Simulation summary

C8H6S2 (space group P21/c) was studied in r2SCAN+D3(BJ), where its ΔEf equals 0.0 eV atom⁻¹. Hg4P6N12S (space group I-43m) was studied in DFT-r2SCAN, where its atomic volume equals 13 Å^3/atom. Within MS1, PoCl2 (space group Fm-3m) is found to have an atomic volume of 29 Å^3/atom. Measurements on PoCl2 (Pmmm) find a volume of 23.77 Å³/atom (diffraction). praseodymium oxysulfide (space group P-3m1) (+0.5% biaxial strain in the (11-20) plane) was studied in SevenNet-l3i5 (machine-learned potential), where its atomic volume equals 19 Å^3/atom. Within DFT-HSE06, LuVPO (space group Pmma) is found to have a ΔEf of -2.0 eV atom⁻¹. Within DFT-r2SCAN, corundum-type Mg4Ta2O9 (remark: doubtful) is found to have a direction-averaged hole mass mh (harmonic mean) of 2.757 m₀. Mg4ZrNbFe2Rh8 (space group I4/mmm) was studied in PET-OMat-S (machine-learned potential) (remark: without LO-TO splitting), where its ω_max(Γ) equals 346 cm^-1. Within DFT-HSE06, cubic perovskite TlNiF3 (space group Pm-3m) (-1% biaxial strain in the (110) plane) (remark: doubtful: the result may have an error that comes from the set-up or the analysis) is found to have a highest spin moment of any atom of 1.796 μB. Hf4O4TeS3 (space group I4mm) was studied in HSE06+D3(BJ), where its strong-absorption edge at α = 10 × 10⁴ cm⁻¹ equals 3.242 eV, its reflectance at 589 nm equals 24.49 %, its RI at 589 nm equals 2.959, its extinction coefficient k at 589 nm equals 0.035, its RI at 193 nm equals 2.502 and its extinction coefficient k at 193 nm equals 1.578. Within HSE06+D3(BJ), WMoAs2Br2 (space group P3m1) (+1% biaxial strain in the (0001) plane) is found to have a computed lowest direct bandgap of 1.534 eV. Rh2FeSe6 (space group C2/m) was studied in PET-OMat-S (machine-learned potential), where its atomic volume equals 19 Å^3/atom. Within PET-OMAD-S (machine-learned potential), V3Pb (space group Cmcm) is found to have a lowest zone-center optical phonon frequency (negative if imaginary) of 81.42 cm^-1. Sr4MgZn3 (space group I4/mmm) was studied in DFT-HSE06 (remark: doubtful: it includes the strain energy of another functional's geometry), where its ΔEf equals -0.1 eV atom⁻¹. palladium metaarsenate (space group P-31m) was studied in DFT-PBEsol, where its near-Fermi-level density of states (DOS, window half-width ≈ 0.2 eV) equals 0.439 states/eV per atom. W2RuCo3 (space group R-3m) was studied in DFT-PBEsol, where its ΔEf equals 0.1 eV atom⁻¹. Within DFT-r2SCAN, Mg2SnSe4 (space group Fd-3m) (+1.6% biaxial strain in the (001) plane) is found to have a crystal density of 4.582 g cm⁻³, an average nearest-neighbor distance ⟨dNN⟩ of 2.609 Å, a min. Se–1NN distance of 2.579 Å, a distance from Se to its farthest first-shell neighbor of 2.725 Å and an out-of-plane strain normal to (001) of -1.971 %. Within HISS, UAg2Si2 (space group I4/mmm) is found to have a magnetization M of 0.0 μB/atom. Within SOGGA, Hf3Ti2In3 (space group Immm) (remark: doubtful: it includes the strain energy of another functional's geometry) is found to have a ΔEf of -0.2 eV atom⁻¹. Within DFT (LDA), BaMn2As2O (space group P4/mmm) (spins up-up-down) is found to have a near-Fermi-level density of states (DOS, window half-width ≈ 0.4 eV) of 0.651 states/eV per atom, a spin polarization near the Fermi level of -10.00 %, a highest spin moment of any atom of 2.884 μB and an energy difference ΔE with respect to the FM-initialised solution of 8.872 meV per Mn atom. Pb2Sn2SeS3 (space group I4/mmm) was studied in HSEsol, where its computed energy gap equals 0.0 eV. Within DFT-PBEsol, AgCu5P (space group P4/mmm) (-1.2% biaxial strain in the (100) plane) is found to have a near-Fermi-level density of states (DOS, window half-width ≈ 0.2 eV) of 0.329 states/eV per atom, a strain energy of 2.306 meV atom⁻¹ and a mean in-plane normal stress in the tension-positive convention of -2.363 GPa. BeMn3Te4 (space group P-4m2) (+2.25% uniaxial strain along [110]) was studied in DFT-PBEsol, where its magnetization M equals 0.0 μB/atom. Ti2Cu3 (space group P4/nmm) (+3.6% biaxial strain in the (001) plane) was studied in DFT-r2SCAN, where its cell length a equals 3.230 Å, its cell parameter along the c axis equals 13.52 Å, its crystal density equals 6.743 g cm⁻³, its average nearest-neighbor distance ⟨dNN⟩ equals 2.603 Å, its min. Cu–1NN distance equals 2.588 Å and its distance from Cu to its farthest first-shell neighbor equals 3.230 Å. Experimentally, unstrained Ti2Cu3 (Ti2Cu3 type, P4/nmm) has a = 3.13 Å. Within rVV10, PdNb2S6 (space group C2/m) (at 2 GPa) is found to have a near-Fermi-level density of states (DOS, window half-width ≈ 0.2 eV) of 0.173 states/eV per atom. Within DFT-r2SCAN, TiTaO4 (space group P2/c) is found to have a near-Fermi-level density of states (DOS, window half-width ≈ 0.4 eV) of 0.287 states/eV per atom, a spin polarization near the Fermi level of 93.42 % and a highest spin moment of any atom of 0.813 μB. Within PET-OMat-S (machine-learned potential), Ti3NbCu2 (space group P4/mmm) is found to have a lowest zone-center optical phonon frequency (negative if imaginary) of 98.53 cm^-1. Zn6S2SeTe3 (space group P3m1) was studied in Stillinger-Weber (force field), where its lowest zone-center optical phonon frequency (negative if imaginary) equals 35.76 cm^-1. NaLiPb2S3 (space group Cm) was studied in DFT-PBEsol, where its Hill-averaged shear modulus GH equals 15.05 GPa, its isotropic Young's modulus in the Voigt–Reuss–Hill (VRH) scheme equals 36.98 GPa, its νH equals 0.229, its polycrystalline longitudinal elastic wave velocity vl equals 2.919 km s⁻¹ and its speed of sound (shear waves, polycrystal) equals 1.731 km s⁻¹. gallium(II) sulfide (space group R-3m) (+2% biaxial strain in the (10-10) plane) was studied in MN12-SX, where its computed lowest direct bandgap equals 2.591 eV. Experiment gives GaS (3-layer polytype, R-3m) a band gap of 2.55 eV (film, room-temperature photoluminescence). Within DFT-r2SCAN, MgPb2SnTe3S (space group Pm) is found to have a ΔEf of -0.6 eV atom⁻¹. Within DFT-r2SCAN, CaMg2Hf9C3 (space group P-3m1) is found to have an atomic volume of 19 Å^3/atom. C16H8F2N2S2 (space group P21/c) was studied in r2SCAN+D3(BJ), where its CBM effective mass equals 2.36 m₀.